Simulation summary

formula & symmetry & theory & result & expt. \\
\hline
Bi$_{3}$Pt & P2$_{1}$/m, no. 11 & r2SCAN+rVV10 & bare intraband plasma frequency ħω_p 5.10 eV; lowest principal unscreened plasma frequency 3.46 eV; lowest-energy plasmon 14.84 eV; plasmonic figure of merit −ε′/ε″ at 633 nm 0.40; solar absorptance of an opaque sample 34 %; VLT (10 nm film) 20 % & - \\
TaNi2Te2Se & P21/m & r2SCAN+rVV10 & Ni 3d partial density of states at the Fermi level per eV per Ni atom 0.74; Ta 5d partial density of states at the Fermi level per eV per Ta atom 0.37; Te 5s partial density of states at the Fermi level per eV per Te atom 0.006; Te 5p partial density of states at the Fermi level per eV per Te atom 0.29; Se 4p partial density of states at the Fermi level per eV per Se atom 0.42 & - \\
TiNpNaO$_{6}$ & P$\bar{3}$1c, no. 163 & r²SCAN & E_above_hull 99 meV/atom; cohesive energy of the solid 5.77 eV atom⁻¹; calculated density 5.47 g/cm³; formation enthalpy with spin-orbit coupling -2.792 eV atom⁻¹ & - \\
Tl2Ba2O5 & Pnma & r2SCAN shifted to the HSE06 gap & computed onset–gap separation (E$_{onset}$ − E$_{gap}$) 0.39 eV; optical absorption edge at 10 μm⁻¹ (direct transitions only) 1.77 eV; absorption coefficient at 589 nm from direct transitions 5.3 per μm; ideal solar cell efficiency for a 0.5 μm thick absorber with direct absorption only 21.2 % & - \\
Au$_{2}$Ni$_{3}$Sr & P6/mmm, no. 191 & r²SCAN & perceptual lightness L* 80; color coordinate a* -1; CIE 1976 b* coordinate 3; chroma (C*$_{ab}$) 3 & - \\
BaCO$_{3}$ (barium carbonate) & R3m, no. 160 & r²SCAN & V$_{zz}$ at the Ba nucleus 8.95 ×10²¹ V/m²; Ba-site field-gradient asymmetry parameter 0.00; size of the Ba NMR quadrupolar coupling C$_{Q}$ 51.1 MHz; highest nuclear quadrupole resonance frequency of barium 25.5 MHz; V$_{zz}$ at the C nucleus 3.11 ×10²¹ V/m²; C-site field-gradient asymmetry parameter 0.00 & BaCO3 (Pnma): field gradient asymmetry = 0.33 (for Ba, by nuclear magnetic resonance), quadrupole coupling = 17.4 MHz (for Ba, for ¹³⁷Ba, by nuclear magnetic resonance) \\
Tl2Fe3S4 & Ibam & r2SCAN with spin–orbit coupling & magnetocrystalline anisotropy energy per unit volume 0.30 MJ/m³; MCA energy 0.12 meV per magnetic atom & - \\
GaZn$_{3}$Cu$_{2}$ & C2/m, no. 12 & r²SCAN & R(450 nm) 65 %; R(550 nm) 65 %; R(633 nm) 63 %; R(650 nm) 62 % & - \\
Cr$_{2}$WTi & Fm$\bar{3}$m, no. 225 & r²SCAN & shortest Ti–Cr bond length 2.62 Å; shortest W–Cr bond length 2.62 Å & - \\
Ca$_{6}$P$_{3}$F & Cmc2$_{1}$, no. 36 & r2SCAN+rVV10 & mean Ca Bader volume 16.7 Å3; mean P Bader volume 46.9 Å3; mean F Bader volume 17.2 Å3 & - \\
LaTlNa$_{2}$I$_{6}$ & R3, no. 146 & r2SCAN+rVV10 & average Bader charge of Na 0.87 e; average Bader charge of Tl 0.62 e; average Bader charge of La 1.90 e; average Bader charge of I -0.71 e & - \\
C$_{29}$H$_{20}$CoN$_{2}$O$_{3}$P & C2, no. 5 & r²SCAN & bandgap (r2SCAN, SOC not included) 3.60 eV & - \\